Simulation summary

HISS run on Ir2O8TaV (space group Immm, No. 71), +1% biaxial strain parallel to (001) finished: calculated bandgap energy = 0.00 eV
HISS run on Zr2Co2NiIr (space group C2/m) finished: calculated bandgap energy = 0.00 eV
r²SCANh run on AsCuNa2 (space group Cmcm, No. 63), uniaxial strain ∥ [001]: -1% finished: calculated Eg^dir = 1.528 eV, energy difference ΔE with respect to the unstrained lattice = 0.346 meV/atom, σ (uniaxial, tension positive) = -0.542 GPa
HISS run on Ga2InNaS4 (space group I4/m, No. 87) (remark: doubtful: the cell and its end members may not have kept one structure) finished: mixing enthalpy with respect to I4/mcm InGaS2 and I4/mcm NaGaS2 = 91.03 meV/atom
DFT (PBEsol) run on C4HfSiTi2 (space group P3m1, No. 156), +1.6% (0001) biaxial strain, out-of-plane dimension fixed (remark: without LO-TO splitting) finished: ω_max(Γ) = 780 cm^-1
HISS run on 8H-ZnS (space group P63mc), -3.6% biaxial strain in the (10-10) plane finished: volume = 18.8 A^3/atom [observed: unstrained ZnS (8-layer polytype, P63mc): volume 19.71 Å³/atom (diffraction)]
PET-MAD-S 1.6+D3(BJ) (machine-learned potential) run on BrF3I4 (space group Imm2, No. 44) finished: K0 = 9 GPa
r2SCAN meta-GGA run on AgCo2Ni3 (space group P4/mmm, No. 123), -0.75% biaxial strain parallel to (001) finished: relative change in the (001) interplanar spacing = 0.967 %